Experiment gives unstrained CdS (F-43m) a volume of 24.81 Å³/atom (diffraction). MACE-MPA-0 (machine-learned potential) gives rocksalt cadmium sulphide (under biaxial strain of +4.5% in the (001) plane) a mean atomic volume of 22.0 Å3/atom.
PBE gives ZrCuPb [P63/mmc] (+1.2% biaxial strain in the (0001) plane) an out-of-plane strain ε⊥ for the (0001) orientation of -1.092 %.
Experiment gives ScN (Fm-3m) a volume of 11.39 Å³/atom (diffraction). PET-OMAD-S (machine-learned potential) gives scandium nitride [P-6m2] a mean atomic volume of 11.4 Å3/atom.
LDA gives As2InB3N6 [P3m1] a density of electronic states g(E) within roughly 0.4 eV on either side of the Fermi level of 0.215 states/eV per atom.
PBEsol predicts that a two-dimensional crystal of PtSe (keeping the PtTe lattice) has a work function Φ of 5.17 eV.
rigid-ion Morse (force field) gives ordered Mg2Ge0.5Si0.5O4 [P3m1] (-1.6% [0001] uniaxial strain) a mean atomic volume of 11.0 Å3/atom.
Measurements on Al0.5Ga1.5O3 (alloy, monoclinic beta, C2/m) find a band gap of 5.15 eV (film, XPS energy loss onset). PBE0@PBE predicts that Ga3AlO6 [R3] has a calculated bandgap energy of 5.39 eV.
SevenNet-l3i5 (machine-learned potential) gives AlGa5N5P [Cm] a mean atomic volume of 12.8 Å3/atom.
PBEsol gives ordered Ga0.5Al0.5P [P3m1] (remark: without LO-TO splitting) a highest optical phonon frequency at Γ of 436 cm⁻¹.
PBE predicts that ordered In1.5Al0.5O3 [R3] has a calculated bandgap energy of 1.63 eV.
WC predicts that L10 GaTi has a C13 of 92.35 GPa, a C33 of 193.1 GPa, a C44 of 111.3 GPa, a Poisson's ratio νH in the Hill approximation of 0.254, a polycrystalline P-wave velocity of 5.882 km s⁻¹ and a speed of sound (shear waves, polycrystal) of 3.377 km s⁻¹.
LDA gives a two-dimensional crystal of ordered In0.75Ga0.25Se0.75S0.25 (in-plane strain: +2.4%, biaxial) a me* of 0.17 m0.